Simulation summary

* rutile TaO2, at 6 gigapascals: DFT-PBEsol lattice constant a 4.921 Å, c 2.835 Å, calculated density 10.30 g cm⁻³, mean NN distance 1.993 Å [measured: TaO2 (rutile, P42/mnm) at ambient pressure: a = 4.71, c = 3.06 Å; TaO2 (tetragonal, P42/mnm) at ambient pressure: density = 10 g/cm³ (298 K)]
* Se3 W1 [No. 221]: DFT-r2SCAN near-Fermi-level density of states (DOS, window half-width ≈ 0.2 eV) 0.678 states/eV per atom, avg. Fermi velocity vF 5.976 10⁵ m/s
* Al3 B1 Ga2 N6 [No. 156]: DFT-PBE electron effective mass 0.32 m₀
* Mg3 O5 Zn2 [No. 12], +1.6% equibiaxial strain in (001): PBE+D4 (remark: doubtful) directionally averaged hole effective mass (harmonic mean) 0.982 m₀
* Al8 Cu3 Ti1 [No. 21]: DFT-PBEsol average volume per atom 16 Å³/atom
* CaIn2Te4 [I-4]: AM05 Debye temperature from elastic wave velocities 117.6 K
* Ta2Nb3C5 [C2/m]: SevenNet-l3i5 (machine-learned potential) bulk modulus K 308 GPa
* SrZn2Sb2 [P-3m1], +1.5% uniaxial strain along [11-20]: RPBE (remark: doubtful) near-Fermi-level density of states (DOS, window half-width ≈ 0.2 eV) 0.040 states/eV per atom
* Al1 Mo4 Se8 [No. 216], Imm2 before geometry optimization: SCAN (remark: doubtful: the cell's symmetry or starting geometry may have kept it from a lower structure) magnetic moment 0.1 Bohr magnetons per atom
* S3 Te1 Zn4 [No. 8], -2% equibiaxial strain in (001): DFT-r2SCAN calculated direct gap Eg,dir 1.305 eV
* rutile TiO2 [No. 136], +0.75% equibiaxial strain in (001): Buckingham (force field) elastic strain energy 1.584 meV atom⁻¹, avg. in-plane stress (+ = tension) 3.309 GPa
* Al1 Ga2 In1 P4 [No. 115], +4.5% [001] uniaxial strain: GW (G₀W₀@PBEsol) calculated direct gap Eg,dir 2.025 eV
* AuCu3-type ScPd3: DFT-PBEsol near-Fermi-level density of states (DOS, window half-width ≈ 0.2 eV) 0.666 states/eV per atom
* YGaScN3 [Cm]: DFT-PBEsol average volume per atom 14 Å³/atom
* rock salt ZrAs: DFT (LDA) average volume per atom 19 Å³/atom [measured: ZrAs (P63/mmc): volume = 20.16 Å³/atom (diffraction)]
* Cl4 Ge1 Sn1, nanosheet: DFT-PBEsol ionization potential 6.9 eV